Calculated properties

Crystal	Symmetry	Case	Theory	Remark	Result	measured
hexagonal lanthanum chloride	P6_3/m, No. 176	lattice fixed to that of LaBr3	HSE06@PBE	-	calculated minimum direct band gap 6.031 eV	LaCl3 (hexagonal, P63/m): band gap = 7.0 eV (single crystal, Ce-doped)
rhombohedral ordered Mg0.5Hg0.5S	R3m, No. 160	-	GGA-PBEsol	-	length of lattice vector a 4.097 angstrom; c 19.77 angstrom; density ρ 5.011 g/cm3; mean NN distance 2.474 angstrom; min. S–1NN distance 2.450 angstrom; largest S–ligand distance in the first coordination shell 2.543 angstrom	-
rhombohedral lithium hexachloroniobate	R-3, No. 148	-	LDA	-	conduction-band effective mass 1.39 m_0	-
CsTlTiBr6	P3m1	-	GGA-PBEsol	-	ΔE_f -1.42 eV atom⁻¹	-
CoGe	R-3m	-	GGA-PBEsol	-	cell volume per atom 12.3 Å^3/atom	-
monoclinic ruthenium tungsten titanium oxide (RuWTi2O8)	Cm, No. 8	-	PET-MAD-S 1.6 (machine-learned potential)	-	shear modulus (VRH average) 64.45 GPa; Hill Young's modulus E_H 171.0 GPa; ν_VRH 0.327; polycrystalline longitudinal sound velocity 6.571 km s⁻¹; v_t (polycrystal) 3.333 km s⁻¹; Debye temperature from elastic constants 484.1 K	-
tetragonal magnesium lutetium titanium oxide (MgLu2TiO6)	P4/mmm, No. 123	-	r²SCAN	doubtful	hole effective mass (harmonic mean over directions) 1.229 m_0	-
Sr3HfTi2O9	P4/mmm	-0.8% biaxial strain in the (110) plane	TPSS	-	calculated band-gap energy 1.91 eV	-
monoclinic gold indium bromide (AuInBr4)	C2/m, No. 12	-	PBE+D3(BJ)	-	length of lattice vector a 12.56 angstrom; b-axis lattice constant 3.974 angstrom; c 7.166 angstrom; density ρ 5.941 g/cm3; mean NN distance 2.723 angstrom; conventional unit cell angle β 99.41 degrees	-
Hf3ZrO8	I-42m	-2% uniaxial strain along [001]	MACE-MPA-0 (machine-learned potential)	-	E(ε) − E(0) 3.958 meV atom⁻¹; axial stress under uniaxial loading (tensile positive) -5.761 GPa	-
Hf3ZrN4	Pm-3m	-	GGA-PBEsol	-	density of states within about 0.2 eV of the Fermi energy 0.304 states/eV per atom	-
monoclinic intermetallic TaW3	P2/m, No. 10	-	EAM (force field)	-	shear modulus (VRH average) 130.5 GPa; Hill Young's modulus E_H 338.5 GPa; ν_VRH 0.297; polycrystalline longitudinal sound velocity 4.920 km s⁻¹; v_t (polycrystal) 2.644 km s⁻¹; Debye temperature from elastic constants 346.7 K	-
trigonal indium gallium aluminum antimonide (In2Ga3AlSb6)	P3m1, No. 156	-	PET-OMAD-S+D3(BJ) (machine-learned potential)	-	elastic stiffness coefficient c44 20.36 GPa; ν_VRH 0.301; H_V (empirical estimate) 3.513 GPa; polycrystalline longitudinal sound velocity 3.816 km s⁻¹; v_t (polycrystal) 2.037 km s⁻¹; Debye temperature from elastic constants 219.2 K	-
BiSbTe3	-	nanosheet	GGA-PBEsol	-	EA 4.56 eV	-
monoclinic InNbP2Cl2	P2/m, No. 10	-	PBE+D3(BJ)	-	ΔE_f -0.30 eV atom⁻¹	-
tetragonal magnesium zirconate	P4mm, No. 99	-	vdW-DF	-	calculated minimum direct band gap 2.993 eV	-
monoclinic ordered Ge0.5Si0.5O2	P2_1/c, No. 14	uniaxial strain ε = +0.75% along [001]	GGA-PBEsol	-	largest Si–ligand distance in the first coordination shell 1.846 angstrom; average lateral strain -0.212 %	-
tetragonal aluminum tantalate	P-4m2, No. 115	4 GPa	GGA-PBE	-	cell volume per atom 9.9 Å^3/atom	AlTaO4 (C2/m) at ambient pressure: volume = 11.73 Å³/atom (diffraction)
Na2PdC2	P-3m1	+2.4% biaxial strain in the (0001) plane	GGA-PBEsol	doubtful	average high-frequency dielectric constant 7.900; orientationally averaged refractive index in the long-wavelength limit 2.811	-
cubic barium zirconium ruthenium oxide (Ba2ZrRuO6)	Fm-3m, No. 225	1.5 GPa	CHGNet 0.3.0 (machine-learned potential)	-	cell volume per atom 14.2 Å^3/atom	-
trigonal intermetallic MnFe2Ni9	P-3m1, No. 164	biaxial ε_∥ = -1.5%, (0001) plane	SevenNet-l3i5 (machine-learned potential)	-	E(ε) − E(0) 6.296 meV atom⁻¹; average in-plane normal stress (+ tensile, − compressive) -6.300 GPa	-
orthorhombic KMgHBr2	Pmmm, No. 47	-	MACE-MPA-0 (machine-learned potential)	-	shear modulus (VRH average) 17.59 GPa; Hill Young's modulus E_H 43.42 GPa; ν_VRH 0.234; polycrystalline longitudinal sound velocity 4.034 km s⁻¹; v_t (polycrystal) 2.377 km s⁻¹; Debye temperature from elastic constants 272.2 K	-
Fe6Co	C2/m	-	GGA-PBE	-	density of states within about 0.2 eV of the Fermi energy 0.750 states/eV per atom; spin polarization near E_F 22.84 %; highest spin moment of any atom 2.472 μB	-
cubic rubidium cesium platinum iodide (RbCsPtI6)	F-43m, No. 216	-	PET-OMat-S (machine-learned potential)	-	polycrystalline longitudinal sound velocity 1.723 km s⁻¹; v_t (polycrystal) 0.917 km s⁻¹; Debye temperature from elastic constants 86.57 K	-